First-principles data

Compound  Symmetry  Case  observed  Theory  Remark  Result
tetragonal CaLaYAg (110) surface  P4mm  7.7 Å thick layer  -  SevenNet-l3i5 (machine-learned potential)  -  γ_surf 0.47 J/m²
tetragonal Ti₂Ni₂GaBi  I4̄2d  -  -  PBEsol+DMFT  -  maximum PM-phase persistent d-shell moment 0.034 μB; largest unscreened (instantaneous) d-shell local moment 1.633 μB
trigonal EuMg₂Sb₂  P3̄m1  Y substituting for Eu, 1/6 substitution  -  r2SCAN meta-GGA  -  density of states within about 0.4 eV of the Fermi energy 0.394 states/eV per atom; spin polarization around the Fermi energy 71.65 %; net magnetic moment of the simulation cell (spin only) 35.47 μB; largest local spin magnetic moment μ_spin 6.942 μB
monoclinic Sr₃STeSe  P2/m  -  -  r2SCAN meta-GGA  -  E_form -2.25 eV per atom
orthorhombic La₂Cu₂O₅ (100) surface  Pbam  5.4 Å thick layer  -  vdW-DF3-opt1  -  WF 3.91 eV
monoclinic Pt₄NiCu₅ (110) surface  C2/m  10.9 Å thick layer  -  GGA-PBEsol  -  magnetic moment per atom 0.08 μB per atom
monoclinic Ga₈Al₃ (100) surface  C2/m  4.3 Å thick layer  -  GGA-PBEsol  -  WF 4.45 eV
Au5In  P2/m  (110) surface, 8.5 Å film  -  HSE06 hybrid DFT  -  calculated energy gap 0.00 eV
tetragonal Zr₃Ag₅ (110) surface  P4/mmm  7.1 Å thick layer  -  HISS  -  WF 4.09 eV
HfCuZn  P-62m  (10-10) surface, 17.5 Å film  -  HSE06 hybrid DFT  -  WF 3.90 eV
ScCr6Ge6  P6/mmm  -  -  HSE06 hybrid DFT  -  calculated energy gap 0.00 eV
CuInS2  -  (010) film, about 8 Å thick (on the ordered crystal's own axes), with Te for the outermost S  -  WC  -  calculated energy gap 1.10 eV
rhombohedral Y₈SiTe₃Se₃  R3̄m  -  -  r2SCAN+SOC  -  density of states within about 0.4 eV of the Fermi energy 0.430 states/eV per atom
tetragonal WSiO₄  I4₁md  -  -  WC  doubtful: it includes the strain energy of another functional's geometry  E_form -2.29 eV per atom
tetragonal Ti₂MoGa₂ (100) surface  P4/mbm  13.5 Å thick layer  -  r2SCAN meta-GGA  -  WF 4.33 eV
AgCu3  Imma  (110) surface, 7.9 Å film  -  optPBE-vdW  -  WF 4.58 eV
tetragonal Rh₃Ni (100) surface  I4/mmm  5.6 Å thick layer  -  GGA-PBEsol  -  γ_surf 2.72 J/m²
hexagonal MgV₄GaC₂  P6̄m2  -  -  DFT-LDA  -  density of states within about 0.4 eV of the Fermi energy 0.609 states/eV per atom
hexagonal InGa₄Bi (112̄0) surface  P6/mmm  4.7 Å thick layer  -  GGA-PBEsol  doubtful  density of states within about 0.2 eV of the Fermi energy 0.428 states/eV per atom
rhombohedral RbCrC₂O₆  R3̄  Ge substituting for C, 1/8 substitution  -  GGA-PBEsol  -  net magnetic moment of the simulation cell (spin only) 12 μB; largest local spin magnetic moment μ_spin 2.567 μB
monoclinic TiSnPt₂Se₈  C2/m  -  -  r2SCAN+rVV10  -  a 23.30 Å; lattice parameter b 3.711 Å; cell parameter along the c axis 6.524 Å
tetragonal Pt₄NiAu (110) surface  P4/mmm  7.8 Å thick layer  -  WC  -  magnetic moment per atom 0.24 μB per atom
orthorhombic IrSbS (010) surface  Pca2₁  6.0 Å thick layer  -  GGA-PBEsol  -  γ_surf 1.56 J/m²
tetragonal BaRhAl₆  P4/mmm  Si substituting for Al (next to 5 Al), 1/24 substitution  -  HSE06 hybrid DFT  -  density of states within about 0.4 eV of the Fermi energy 0.291 states/eV per atom
anatase TiO2  I41/amd  -  band gap = 3.3 eV (anatase, powder, UV-vis diffuse reflectance)  HSE03  -  calculated largest eigenvalue gap in the neighborhood of the Fermi level 3.367 eV; calculated E_LUMO − E_HOMO 3.367 eV
orthorhombic CsNa₂P  Pmmn  neutral missing P atom, pure-element reservoirs, 32-atom supercell  -  GGA-PBEsol  -  E_form 2.29 eV
Mg2Sc6O  Fm-3m  Ni substituting for Mg, 1 in 8  -  AM05+U  -  density of states within about 0.4 eV of the Fermi energy 1.198 states/eV per atom
orthorhombic LaFeAl₄  Pmma  Cd substituting for Al (next to 6 Al, 2 Fe and 4 La), 1/16 substitution  -  GGA-PBEsol  -  density of states within about 0.4 eV of the Fermi energy 0.643 states/eV per atom
hexagonal ordered Ti₂CGe₀.₅Sn₀.₅  P6̄m2  Zn substituting for Sn, 1/4 substitution  -  BEEF-vdW  -  density of states within about 0.4 eV of the Fermi energy 0.432 states/eV per atom
orthorhombic Si₅C₇  Pmm2  Bi substituting for Si (site 4 of 5), 1/20 substitution  -  MS-PBEl  -  density of states within about 0.4 eV of the Fermi energy 0.133 states/eV per atom
InMnI3  C2/m  (001) surface, 10.6 Å film  -  HSE12  not the ground state  magnetic moment per atom 1.00 μB per atom
4H hexagonal silver (101̄1) surface  -  6.6 Å thick layer  Ag (Fm-3m): mean surface energy = 1.14 J/m²  CHGNet 0.3.0 (machine-learned potential)  -  γ_surf 0.55 J/m²